DFT results

HISS run on Fe3Mn2Pt4Au3 (space group P2/m) finished: net magnetic moment μ = 1.08 μB/atom
SCAN run on Rb2Na3Br5 (space group C2/m) finished: m_h* (harmonic average over directions) = 1.392 mₑ
SOGGA11 run on Y2S2Se (space group C2/m) finished: formation enthalpy = -2.05 eV per atom
r2SCAN run on YbCo2Ga2 (space group I4/mmm) finished: cell volume per atom = 15.9 Å^3/atom
r2SCAN run on Pb4MgS3Se2 (space group I4mm), +4.5% shear strain between [100] and [001] (remark: doubtful: the cells may differ in a second way, such as a distortion that only some of them made, so their differences needn't come from the stated change) finished: m_h* (harmonic average over directions) = 0.296 mₑ, energy relative to the unstrained structure = -0.633 meV atom⁻¹, shear component of the stress tensor = 0.158 GPa
rVV10 run on C12H14MnN4O14 (space group P-1) finished: calculated band gap = 0.00 eV
HSE06 run on Sr2TiOsO6 (space group Fm-3m) (remark: without LO-TO splitting) finished: ω_max(Γ) = 831 cm^-1
BEEF-vdW run on HfMnCoSn (space group F-43m) finished: D(E) averaged from about 0.2 eV below to about 0.2 eV above E_F = 0.239 states/eV per atom, mean Fermi velocity ⟨v_F⟩ = 1.582 10⁵ m/s, Hill-averaged shear modulus G_H = 97.45 GPa, E_Hill = 244.9 GPa, c11 = 296.6 GPa, c12 = 103.1 GPa
optB88-vdW run on LaPd2Al2 (space group P4/nmm), ε_biax = +1.5% in the (001) plane (remark: doubtful) finished: D(E) averaged from about 0.2 eV below to about 0.2 eV above E_F = 0.656 states/eV per atom
r2SCAN0 run on B4NP2As (space group P3m1), external pressure of 10 GPa (remark: doubtful) finished: calculated band gap = 1.37 eV
r2SCAN run on SrPd5Ga2 (space group Immm), ε_biax = +2.4% in the (100) plane finished: lattice constant a = 3.880 Å, b = 7.247 Å, c lattice constant = 10.38 Å, theoretical density = 8.642 g/cc, mean nearest-neighbour distance = 2.594 Å, shortest bond length from Sr to its first coordination sphere = 3.314 Å
rev-vdW-DF2 run on Co2Te (space group Cmcm) finished: D(E) averaged from about 0.2 eV below to about 0.2 eV above E_F = 0.667 states/eV per atom, spin polarization around the Fermi energy = 35.71 %, maximum site-projected spin moment = 1.239 μB, E_MAE (easy axis > 0) = 0.613 meV atom⁻¹, E_MCA/V (easy axis positive) = 5.671 MJ/m³, μ_orb of the most magnetic element = 0.047 μB
HSE06 run on imiterite (Ag2HgS2) (space group P21/c) finished: calculated E_g^dir = 1.467 eV
PET-MAD-S 1.6 (machine-learned potential) run on monoclinic ZrO2 (space group P21/c), +1.5% shear strain between [010] and [100] finished: energy relative to the unstrained structure = 1.011 meV atom⁻¹, shear component of the stress tensor = 1.827 GPa
r2SCAN run on In2SnGeGa2Se6 (space group Amm2), ε_biax = +2.25% in the (001) plane finished: lattice constant a = 5.822 Å, b = 5.814 Å, c lattice constant = 17.17 Å, theoretical density = 5.910 g/cc, mean nearest-neighbour distance = 2.778 Å, shortest bond length from In to its first coordination sphere = 2.825 Å
PBEsol run on Ni4AuIn (space group C2/m), external pressure of 2.5 GPa finished: D(E) averaged from about 0.2 eV below to about 0.2 eV above E_F = 1.201 states/eV per atom
PBEsol run on CaMg5Se6 (space group C2/m), +1.6% biaxial strain parallel to (100), zero out-of-plane strain finished: m_h* (harmonic average over directions) = 0.365 mₑ, energy relative to the unstrained structure = 4.768 meV atom⁻¹, mean in-plane normal stress in the tension-positive convention = 2.238 GPa
PBEsol run on Sr2Cu2SiGe5 (space group Amm2), at the lattice parameters of Sr2Pd2SiGe5 finished: D(E) averaged from about 0.2 eV below to about 0.2 eV above E_F = 0.224 states/eV per atom
r2SCAN run on Cd5Hg2Te7 (space group R3m) finished: cell volume per atom = 35.4 Å^3/atom
HSE06 run on Co2Pt2Ni3Al7 (space group P4/mmm), +2% biaxial strain in the (001) plane finished: calculated band gap = 0.00 eV
PET-OMAD-S (machine-learned potential) run on CaLiAs (space group P-6m2) (remark: without LO-TO splitting) finished: ω_max(Γ) = 449 cm^-1
HSE06 run on orthorhombic WSnO4 finished: lattice constant a = 5.636 Å, b = 11.73 Å, c lattice constant = 5.028 Å, theoretical density = 7.323 g/cc, mean nearest-neighbour distance = 1.890 Å, shortest bond length from W to its first coordination sphere = 1.794 Å; vs experimental value: a = 5.627, b = 11.649, c = 4.997 Å (diffraction, on the paper's own axes)
PET-MAD-S 1.6 (machine-learned potential) run on rhombohedral BiAlO3 (space group R3c), +1% biaxial strain in the (11-20) plane finished: cell volume per atom = 11.2 Å^3/atom
HSE06 run on PZO (space group Amm2), ε_[001] = +0.75%, uniaxial finished: lattice constant a = 4.122 Å, b = 5.866 Å, c lattice constant = 6.059 Å, theoretical density = 7.854 g/cc, mean nearest-neighbour distance = 2.090 Å, shortest bond length from Zr to its first coordination sphere = 2.011 Å; vs experimental value: PbZrO3 (Amm2): a = 4.134, b = 5.89, c = 5.897 Å (diffraction, on the paper's own axes); unstrained PbZrO3 (Pbam): density 8.3 g/cm³
SOGGA11 run on Hf2MoSiC4 (space group P3m1), P3m1 ordering, 10% unlike pairs (remark: doubtful: it includes the strain energy of another functional's geometry) finished: formation enthalpy = -0.19 eV per atom
r2SCAN run on Al4B3P3As4 (space group R3m) finished: m_h* (harmonic average over directions) = 0.295 mₑ
PET-OMat-S (machine-learned potential) run on In2Si5 (space group R-3m) finished: c11 = 49.04 GPa, c12 = 45.62 GPa, c13 = 30.94 GPa, c33 = 44.86 GPa, c44 = 6.78 GPa
LC-ωPBE run on IrAuF6 (space group R-3) finished: maximum site-projected spin moment = 1.449 μB
PBEsol run on FeCo8 (space group I4/mmm), ε_[100] = -1.6%, uniaxial finished: net magnetic moment μ = 1.70 μB/atom
r2SCAN+D3(BJ) run on C18H10Cl2N2O4 (space group P21/c), external pressure of 6 GPa (remark: without LO-TO splitting) finished: ω_max(Γ) = 3304 cm^-1
HSE06 run on Mg2Zn3S2Te3 (space group R3m), ε_[1-100] = -3%, uniaxial finished: calculated E_g^dir = 1.477 eV, energy relative to the unstrained structure = 4.780 meV atom⁻¹, uniaxial stress (tension positive) = -1.817 GPa
rMS-RPBEl run on ordered VS0.8Se1.2 (space group P3m1), ε_[1-100] = -1.2%, uniaxial finished: D(E) averaged from about 0.4 eV below to about 0.4 eV above E_F = 0.620 states/eV per atom